1. Al3B5N8 (space group P3m1), at 3 GPa: LDA computed Eg 0.00 eV
2. Al2 Fe1 La1 O6 (space group I-42m, tetragonal): WC (remark: not the ground state) computed Eg 0.58 eV
3. Ga2 Ge1 O7 Si1 (space group Cm, monoclinic), at the lattice parameters of In2GeSiO7: HSE06@PBE computed Eg 2.88 eV
4. Ba1 In2 P2 (space group P63/mmc, hexagonal): LDA computed Eg 0.00 eV
5. Nb1 Ta1 (space group P4/nmm, tetragonal), -3% biaxial strain in (001), no Poisson relaxation: PBEsol computed Eg 0.00 eV
6. MgGeN2 (space group P3m1), -2.25% biaxial strain in the (0001) plane, other dimensions held: PBE0 computed Eg 2.38 eV [experimental value: MgGeN2 (Pna21): band gap 4.28 eV (film, optical transmittance)]
7. BaSrTiSnO6 (space group Pmm2): RPBE computed Eg 3.15 eV
8. Cl3 I3 Rb2 Sr2 (space group Pmmm, orthorhombic): optB86b-vdW computed Eg 3.48 eV
9. copper(I) sulfide (Cu2S) (space group Pn-3m, cubic), (001) in-plane biaxial strain of -3%: B3PW91 computed Eg 2.49 eV [experimental value: unstrained Cu2S (chalcocite, orthorhombic): band gap 1.2 eV (direct)]
10. Hg1 P1 Sb1 Zn2 (space group P4mm, tetragonal), at the lattice parameters of HgZn2PAs: PBE computed Eg 0.00 eV
11. YGaAlN3 (space group Cc): r²SCAN computed Eg 2.84 eV
12. rocksalt barium sulfide (space group Fm-3m, cubic), uniaxial [001] strain of -1%: HSE06 computed Eg 3.11 eV [experimental value: unstrained BaS (NaCl type, Fm-3m): band gap 3.81 eV (single crystal, 2 K, indirect, X conduction band to Γ valence band)]
13. Cd1 Mg1 O8 W2 (space group P2, monoclinic): MS2 computed Eg 3.33 eV
14. Ge7Si (space group P3m1), +1% biaxial strain in the (0001) plane, other dimensions held: PBEsol computed Eg 0.00 eV
15. Sn3SeTe2 (space group P-3m1), at 1 GPa: SCAN computed Eg 0.00 eV
16. tin monophosphide (SnP) (space group I4mm, tetragonal), (001) in-plane biaxial strain of -2%: PBEsol+D3(BJ) computed Eg 0.00 eV